crystal  space group  case  functional  remark  result  measured
YNiSi  P-6m2  -  SevenNet-l3i5 (machine-learned potential)  doubtful: it relaxed to a cell whose proportions differ from the given one's by over 8%; without LO-TO splitting  ω_max(Γ) 341 cm⁻¹  -
ordered K0.5Rb0.5AlS2  Pm  -  WC  -  calculated E_gap 3.3 eV  -
Ni3Ga2Ge  P-3m1  -  GGA-PBEsol  -  ΔE_f -0.3 eV per atom  -
ordered ZrIn0.5Ga0.5  P4/mmm  -  HISS  -  B_0 111 GPa  -
ScInAu2O6  P2/m  -  SevenNet-0 (machine-learned potential)  -  average volume per atom 14 Å3/atom  -
ZrGeO4  I4_1/a  +1.5% equibiaxial strain in (001)  GGA-PBEsol  without LO-TO splitting  ω_max(Γ) 742 cm⁻¹  unstrained ZrGeO4 (I41/a): highest zone-centre phonon = 802 cm⁻¹ (powder, Raman spectroscopy)
delafossite CuGaO2  -  -0.8% [0001] uniaxial strain  GGA-PBEsol  -  calculated E_g^dir 1.705 eV  unstrained CuGaO2 (Pna21): band gap = 1.47 eV (powder, diffuse reflectance absorption edge)
Mg2AuIn  P4/mmm  -  GGA-PBEsol  doubtful  basal-plane ρλ 9.000 10⁻¹⁶ Ω m²  -
RuCu5  R32  -  LDA  doubtful: it includes the strain energy of another functional's geometry  ΔE_f 0.2 eV per atom  -
chalcopyrite MgSiP2  -  -1.5% [001] uniaxial strain  r²SCAN  -  average volume per atom 21 Å3/atom  unstrained MgSiP2 (I-42d): volume = 20.65 Å³/atom (diffraction)
NaBTiO4  I-4  -  HSE06  -  cell length a 4.929 Å; c 7.300 Å; mass per unit volume 2.728 g/cc; average nearest-neighbor distance 1.649 Å  -
NiRh2Zn3  P4/mmm  -  HSE06  -  average volume per atom 13 Å3/atom  -
Pd2AgZn  Fm-3m  at 8 gigapascals  BEEF-vdW  -  DOS within ~0.2 eV of E_F 0.199 states/eV per atom; mean carrier speed at the Fermi energy 9.082 10⁵ m/s  -
BaSn2  Imma  -  r²SCAN  -  calculated E_gap 0.0 eV  -
Si5CGe4  R3m  -3% [0001] uniaxial strain  GFN1-xTB (tight binding)  -  average volume per atom 20 Å3/atom  -
Zn3SiAl  P63mc  -  PET-OMat-S (machine-learned potential)  doubtful: it relaxed to a cell whose proportions differ from the given one's by over 8%  lowest zone-center optical phonon frequency (negative if imaginary) 11.60 cm⁻¹  -
HfMnFe6Al4  C2/m  -  MACE-MPA-0 (machine-learned potential)  doubtful: the cell and its end members may not have kept one structure  ΔH_mix relative to MnFe3Al2 (Cmmm) and HfFe3Al2 (Cmmm) 11.22 meV per atom  -
NaLaS2  R-3m  -  r²SCAN  -  static dielectric constant ε_0 14  -
LiY2O3H  Immm  -  HSE06  -  ΔE_f -2.7 eV per atom  -
Nb3WO8  Pm-3m  +2.4% [111] uniaxial strain  GGA-PBEsol  without LO-TO splitting  ω_max(Γ) 555 cm⁻¹  -
Mg5Zn  P-62m  -  GGA-PBEsol  -  ρ_0 × λ (∥ c) 9.495 10⁻¹⁶ Ω m²  -
ordered PrMn2Si1.5Ge0.5  Amm2  -  MS1  doubtful: it includes the strain energy of another functional's geometry  ΔE_f -0.5 eV per atom  -
TiTa4  R-3m  -  mBEEF  -  DOS within ~0.2 eV of E_F 1.417 states/eV per atom  -
CaZn2Al  R-3m  constrained to the CaCu2Al lattice  GGA-PBEsol  -  ρ_ab (phonon-limited, 300 K) 15.26 uOhm cm; phonon-limited electrical resistivity ρ_c at room temperature 30.76 uOhm cm; electron-phonon interaction constant lambda 0.589; electron mean free path λ (300 K) 6.177 nm  -
CaPtSiGe2  I4mm  +2.4% equibiaxial strain in (110)  HISS  -  calculated E_gap 0.0 eV  -
W3Al  Pm-3n  -  LDA  -  DOS within ~0.2 eV of E_F 0.407 states/eV per atom  -
ordered Cs0.5K0.5LiTe  P4mm  -  r²SCAN+D3(BJ)  -  average volume per atom 32 Å3/atom  -
Ta2GaC  R3m  -  GGA-PBEsol  -  orientation-averaged ρλ product 12.66 10⁻¹⁶ Ω m²; basal-plane ρλ 9.373 10⁻¹⁶ Ω m²; ρ_0 × λ (∥ c) 42.29 10⁻¹⁶ Ω m²; Hill-averaged Poisson ratio 0.250; polycrystalline longitudinal elastic wave velocity v_l 5.391 km/s; v_t (polycrystal) 3.112 km/s  -
AlAgSeS  P3m1  -  HSE06  -  lowest zone-center optical phonon frequency (negative if imaginary) 15.57 cm⁻¹  -
MgSiAs2  Pna2_1  -  r²SCAN-L  -  ΔE_f -0.4 eV per atom  -
Mg2V2O7  P-1  -0.8% uniaxial strain along [100]  HLE17  -  calculated E_gap 2.7 eV  -
LiZnSn  F-43m  -  HSE06  without LO-TO splitting  ω_max(Γ) 396 cm⁻¹  -